PBEsol predicts that ZnGaAlO4 (I-4) has a cell volume per atom of 12.4 Å³/atom.

vdW-DF-cx predicts that Sc$_4$CoCu$_3$ (P4/mmm, #123) has a cell volume per atom of 16.0 Å³/atom.

rVV10 gives XeC$_2$O$_4$F$_2$ (C2/m, #12) (at 1.5 GPa) a cell volume per atom of 15.3 Å³/atom.

PBEsol predicts that Ga$_5$Al$_3$P$_5$As$_3$ (Pm, #6) has a cell volume per atom of 21.4 Å³/atom.

r2SCAN predicts that face-centered cubic rhodium metal (+2% uniaxial strain along [110]) has a cell volume per atom of 13.9 Å³/atom. Experiment gives unstrained Rh (Fm-3m) a volume of 13.75 Å³/atom (diffraction).

HSE06 predicts that R-niobium(V) oxide (C2/m, #12) (+1.5% biaxial strain in the (100) plane) has a cell volume per atom of 14.2 Å³/atom. In the lab, unstrained Nb2O5 (C2/m) shows a volume of 14.64 Å³/atom (diffraction).

LDA predicts that SrMnGe (P4/nmm, #129) has a cell volume per atom of 22.7 Å³/atom. Experimentally, it has a volume of 24.24 Å³/atom (diffraction).

rev-vdW-DF2 gives SnTeS4 (P-1) (-1% biaxial strain in the (100) plane) a cell volume per atom of 23.6 Å³/atom.

r2SCAN+rVV10 gives Ga$_2$RuIr (Fm-3m, #225) a cell volume per atom of 13.5 Å³/atom.

PET-OMat-S (machine-learned potential) predicts that Ca2MgMoO6 (C2/m) has a cell volume per atom of 11.9 Å³/atom.

r2SCAN+D3(BJ)-ATM gives C$_6$H$_6$N$_2$OS$_2$ (P2$_1$, #4) (at 0.5 GPa) a cell volume per atom of 10.9 Å³/atom. As measured, C6H6N2OS2 (P21) at ambient pressure has a volume of 11.79 Å³/atom (203 K, diffraction).

HSE06+D3(BJ) predicts that ZrTeBrI (R3m, #160) has a cell volume per atom of 30.3 Å³/atom.

HSE06+D3 gives C$_{28}$H$_{12}$F$_4$N$_4$O$_2$S$_2$ (P-1, #2) (at 3 GPa) a cell volume per atom of 9.7 Å³/atom. In experiments on C28H12F4N4O2S2 (P-1) at ambient pressure, the volume is 11.58 Å³/atom (298 K, diffraction).

MACE-MPA-0 (machine-learned potential) predicts that Sn2Ge3O8 (C2/m) has a cell volume per atom of 15.2 Å³/atom.

HSE06 predicts that Zn3SeTe2 (C222) has a cell volume per atom of 24.3 Å³/atom.

r2SCAN predicts that PbLa$_2$Se$_3$ (P-3m1, #164) has a cell volume per atom of 29.1 Å³/atom.

PET-OMat-S (machine-learned potential) predicts that AgSi$_2$AsP$_2$ (Cc, #9) has a cell volume per atom of 20.8 Å³/atom.

PBE0 gives SrCa2As2 (P-3m1) a cell volume per atom of 30.7 Å³/atom.

HSE06 predicts that LuTaSe$_4$ (P2/c, #13) (at 0.5 GPa) has a cell volume per atom of 24.3 Å³/atom.

r2SCAN predicts that HfPo (P63/mmc) has a cell volume per atom of 25.8 Å³/atom. When HfPo (P63/mmc) is measured, the volume is 23.95 Å³/atom (diffraction).

vdW-DF3-opt1 predicts that La$_5$Y$_3$Sb$_8$ (R-3m, #166) (+2.25% biaxial strain in the (0001) plane) has a cell volume per atom of 32.6 Å³/atom.

r2SCAN predicts that K5CuP2 (R-3m) has a cell volume per atom of 28.9 Å³/atom.

HSE06 predicts that CsGeBiI$_6$ (P-31m, #162) has a cell volume per atom of 50.0 Å³/atom.

HSE06 gives Ir$_4$AgCu (Amm2, #38) a cell volume per atom of 14.2 Å³/atom.